Calculated properties

Within r²SCAN, rhombohedral scandium aluminate (R32) is found to have a volume of 10.1 Å³ per atom. Experimentally, ScAlO3 (Pnma) has a volume of 9.30 Å³/atom (293 K, diffraction). monoclinic Hf₄Se₃Te (C2) was studied in HSE06, where its volume equals 20.3 Å³ per atom. zinc-blende ZnS (F4̄3m) (uniaxially strained by +3% along [110]) was studied in PBEsol, where its volume equals 19.5 Å³ per atom. In the lab, unstrained ZnS (F-43m) shows a volume of 19.09 Å³/atom (diffraction). orthorhombic HfS₄Sn (Cmmm) was studied in TM, where its volume equals 22.6 Å³ per atom. Within PBEsol, SiS2 (Pnnm) is found to have a volume of 16.6 Å³ per atom. When SiS2 (I-42d) is measured, the volume is 21.34 Å³/atom (diffraction). In5PAs4 (I-4m2) (-1.2% biaxial strain in the (001) plane) was studied in r²SCAN, where its volume equals 27.6 Å³ per atom. La2Ag2O5 (C2/m) was studied in PBEsol, where its volume equals 14.8 Å³ per atom. trigonal HgPbSe₃Sn (P3m1) was studied in PBEsol, where its volume equals 25.8 Å³ per atom. tetragonal AuInSb₂ (P4/mmm) was studied in r²SCAN, where its volume equals 25.9 Å³ per atom. hexagonal tungsten disulfide (P6₃mc) was studied in r²SCAN+rVV10, where its volume equals 18.0 Å³ per atom. As measured, WS2 (R3m) has a volume of 17.74 Å³/atom (diffraction). monoclinic BrC₂N₂Na (C2/m) was studied in PBEsol, where its volume equals 18.3 Å³ per atom. cubic PtTa₃ (Pm3̄n) was studied in HISS, where its volume equals 17.1 Å³ per atom. Within SevenNet-0+D3(BJ) (machine-learned potential), KAgSnF6 (P312) is found to have a volume of 18.2 Å³ per atom. Within TM, tetragonal AlHfInNb (P4mm) is found to have a volume of 18.6 Å³ per atom. Within PET-OMat-S (machine-learned potential), trigonal AlInN₂ (P3m1) (uniaxially strained by +0.75% along [0001]) is found to have a volume of 13.3 Å³ per atom. InGa3P4 (P3m1) was studied in GFN1-xTB (tight binding), where its volume equals 23.2 Å³ per atom. orthorhombic PdTa₂ (Fmmm) was studied in PBEsol, where its volume equals 16.4 Å³ per atom. Within Stillinger-Weber (force field), Cd4ZnS5 (I-4m2) is found to have a volume of 23.7 Å³ per atom. orthorhombic O₃SrZn₂ (Immm) was studied in r²SCAN, where its volume equals 12.3 Å³ per atom. trigonal Hg₄Pb₃S₄Sn (P3m1) was studied in rev-vdW-DF2, where its volume equals 29.3 Å³ per atom. Ni2PtPd (P4/mmm) was studied in SevenNet-0 (machine-learned potential), where its volume equals 13.4 Å³ per atom. Within PBEsol, SrNiLiGa (R3m) is found to have a volume of 20.3 Å³ per atom. rhombohedral Cd₄MgTe₅ (R3m) (uniaxially strained by +0.75% along [11̄00]) was studied in PBEsol, where its volume equals 34.1 Å³ per atom. trigonal Co₆N (P3̄1m) was studied in MACE-MPA-0 (machine-learned potential), where its volume equals 10.1 Å³ per atom.